In3GaAl2Sb6 (P3m1, trigonal), ε_biax = -0.5% in the (11-20) plane by PET-OMat-S (machine-learned potential) -> E_strained − E_unstrained 0.435 meV/atom, average in-plane normal stress (+ tensile, − compressive) -0.418 GPa
HfGe2SiO8 (Pmmm, orthorhombic), under 7.5 GPa by PET-OMat-S (machine-learned potential) -> volume per atom 9.9 A^3/atom
Ta3WMo3 (R3m, rhombohedral), ε_biax = -2.25% in the (0001) plane by PET-OMat-S (machine-learned potential) -> volume per atom 16.4 A^3/atom
La2MnHfO6 (P4/mmm) by MACE-MPA-0 (machine-learned potential) -> volume per atom 13.6 A^3/atom
β-silicon nitride, -1.5% uniaxial strain parallel to [0001] by GFN1-xTB (tight binding) -> hole conductivity effective mass (directional harmonic mean) 1.740 m_e, E_strained − E_unstrained 2.640 meV/atom, uniaxial normal stress (compression negative) -5.004 GPa
La2Cu2ZnSn (Pc) by PET-OMat-S (machine-learned potential) -> G_VRH 19.46 GPa, E_VRH 51.74 GPa
CoVO4 (Cmmm), +1% biaxial strain in the (010) plane by LDA -> electronic DOS in a window of about ±0.2 eV centered on the Fermi energy 0.513 states/eV per atom
low quartz (silica) by BKS (force field) -> volume per atom 12.7 A^3/atom [expt.: volume = 13.03 Å³/atom (diffraction)]
CdZnO2 (P4mm, tetragonal) by LDA -> E_form -1.14 eV/atom
cubic potassium bismuthide by PBEsol (remark: doubtful: the gap is so narrow that the bands may be inverted) -> hole conductivity effective mass (directional harmonic mean) 0.149 m_e
GaAl2N3 (P3m1, trigonal) by HSE06@PBE -> calculated minimum direct band gap 4.131 eV [expt.: GaAl2N3 (alloy, P63mc): band gap = 4.87 eV (film, optical transmittance and reflectance)]
NbReS4 (P-6m2, hexagonal) by rev-vdW-DF2 -> electronic DOS in a window of about ±0.2 eV centered on the Fermi energy 0.758 states/eV per atom
ZrPtSi (F-43m, cubic), cell parameters taken from TiPtSi by PBE (remark: without LO-TO splitting) -> highest phonon wavenumber at q = 0 (without LO–TO splitting) 315 cm^-1
θ-CuGa2, +1% uniaxial strain parallel to [110] by LDA -> volume per atom 14.8 A^3/atom [expt.: unstrained CuGa2 (P4/mmm): volume = 15.59 Å³/atom (diffraction)]
TaVMo2P4 (Pmm2, orthorhombic) by r²SCAN -> calculated band-gap energy 0.00 eV
BaAl2HfO6 (R32, rhombohedral) by HSE06@PBE -> calculated minimum direct band gap 4.985 eV